Computed values

Q: What does r²SCAN give for WCu<sub>4</sub> (R-3m, No. 166)?
A: The cell volume per atom is 12.7 Å^3/atom.

Task: estimate the PBEsol result for Sr2PbO4-type Cd<sub>2</sub>SnO<sub>4</sub> (under biaxial strain of +1.2% in the (100) plane).
Answer: cell volume per atom 12.8 Å^3/atom
In the lab, unstrained Cd2SnO4 (Pbam) shows a volume of 12.51 Å³/atom (diffraction).

Task: estimate the r²SCAN result for YAuS<sub>2</sub> (P2/m, No. 10).
Answer: cell volume per atom 23.4 Å^3/atom

Task: estimate the r²SCAN result for Sc<sub>3</sub>CoNi<sub>2</sub> (P4/mmm, No. 123) (remark: doubtful).
Answer: cell volume per atom 15.6 Å^3/atom

Q: What does PBEsol give for B3 BeSe (pressure: 20 GPa)?
A: The cell volume per atom is 14.1 Å^3/atom.

Task: estimate the PBEsol result for CsTlCu<sub>2</sub>Br<sub>4</sub> (I222, No. 23).
Answer: cell volume per atom 33.2 Å^3/atom

Task: estimate the r²SCAN result for Ca<sub>6</sub>AlPbO<sub>2</sub> (Fm-3m, No. 225).
Answer: cell volume per atom 22.5 Å^3/atom

Q: What does r²SCAN give for ZnInAl3 (Cm)?
A: The cell volume per atom is 19.2 Å^3/atom.

Q: What does r²SCAN give for FeSi2 (P4/mmm) (-1% uniaxial strain along [001])?
A: The cell volume per atom is 12.2 Å^3/atom.
As measured, unstrained FeSi2 (P4/mmm) has a volume of 12.47 Å³/atom (diffraction).

Task: estimate the r2SCAN+D3(BJ) result for CsMgSbBr<sub>6</sub> (P312, No. 149) (pressure: 1.5 GPa).
Answer: cell volume per atom 34.7 Å^3/atom

Task: estimate the r²SCAN result for InFeBr6 (P-1).
Answer: cell volume per atom 27.8 Å^3/atom

Task: estimate the r²SCAN result for Pb<sub>2</sub>HgO<sub>2</sub>Cl<sub>2</sub> (C2/m, No. 12).
Answer: cell volume per atom 22.3 Å^3/atom

Task: estimate the r²SCAN result for Ca2Pd3Ga (R-3m).
Answer: cell volume per atom 18.7 Å^3/atom

Q: What does LDA give for Al<sub>4</sub>NP<sub>3</sub> (Amm2, No. 38)?
A: The cell volume per atom is 17.2 Å^3/atom.

Q: What does r²SCAN give for Fr5CuO2Te (P4/mmm)?
A: The cell volume per atom is 40.2 Å^3/atom.

Task: estimate the vdW-DF3-opt1 result for KHI2 (I4/mcm) (+3% biaxial strain in the (001) plane).
Answer: cell volume per atom 33.3 Å^3/atom

Q: What does HISS+SOC give for Ag<sub>2</sub>HgSnS<sub>2</sub>TeSe (Cm, No. 8)?
A: The cell volume per atom is 27.4 Å^3/atom.

Q: What does optB88-vdW give for NaRa<sub>2</sub>O<sub>6</sub>Br (Fm-3m, No. 225) (under biaxial strain of -1.5% in the (001) plane)?
A: The cell volume per atom is 14.5 Å^3/atom.

Task: estimate the PBEsol result for K<sub>3</sub>Na<sub>6</sub>As<sub>2</sub>P (Immm, No. 71) (under biaxial strain of -3% in the (010) plane).
Answer: cell volume per atom 23.3 Å^3/atom

Task: estimate the PET-OMat-S (machine-learned potential) result for MgAgAl4 (C2/m) (+2.4% biaxial strain in the (001) plane).
Answer: cell volume per atom 18.0 Å^3/atom

Q: What does PBEsol give for Nb<sub>2</sub>VZn (P4/mmm, No. 123)?
A: The cell volume per atom is 15.4 Å^3/atom.

Task: estimate the r²SCAN result for Y2Cu2In (Immm).
Answer: cell volume per atom 21.1 Å^3/atom

Task: estimate the r2SCAN+SOC result for IrRh7 (Fm-3m).
Answer: cell volume per atom 13.8 Å^3/atom

Task: estimate the r²SCAN result for Lu2ScS4 (Cm).
Answer: cell volume per atom 21.7 Å^3/atom

Task: estimate the PBEsol result for ordered Sc<sub>0.4</sub>In<sub>0.4</sub>Al<sub>0.2</sub>N (R-3m, No. 166).
Answer: cell volume per atom 11.1 Å^3/atom

Task: estimate the r²SCAN result for Si3Ge2Sn (I-4m2) (at 3 GPa).
Answer: cell volume per atom 22.3 Å^3/atom

Q: What does HISS give for Ag2In (Cmcm) (-1.5% biaxial strain in the (001) plane)?
A: The cell volume per atom is 18.9 Å^3/atom.

Q: What does GFN1-xTB (tight binding) give for ordered Ga<sub>0.25</sub>Al<sub>0.75</sub>As<sub>0.5</sub>P<sub>0.25</sub>Sb<sub>0.25</sub> (Pm, No. 6)?
A: The cell volume per atom is 22.9 Å^3/atom.

Task: estimate the r²SCAN result for ordered AlP<sub>0.5</sub>As<sub>0.5</sub> (Pmc2<sub>1</sub>, No. 26).
Answer: cell volume per atom 21.7 Å^3/atom

Q: What does MACE-MPA-0+D3(BJ) (machine-learned potential) give for ordered In<sub>0.5</sub>Ga<sub>0.25</sub>Al<sub>0.25</sub>As<sub>0.25</sub>P<sub>0.75</sub> (Cm, No. 8)?
A: The cell volume per atom is 23.6 Å^3/atom.

Q: What does PET-OMat-S (machine-learned potential) give for ilmenite NiTiO<sub>3</sub> (+1.5% uniaxial strain parallel to [1-100]) (remark: not the ground state)?
A: The cell volume per atom is 10.4 Å^3/atom.
In the lab, unstrained NiTiO3 (R-3) shows a volume of 10.11 Å³/atom (diffraction).

Q: What does PET-OMat-S (machine-learned potential) give for ordered Mg<sub>0.8</sub>Zn<sub>0.2</sub>S<sub>0.6</sub>Se<sub>0.4</sub> (R3m, No. 160) (under biaxial strain of -0.5% in the (0001) plane)?
A: The cell volume per atom is 23.8 Å^3/atom.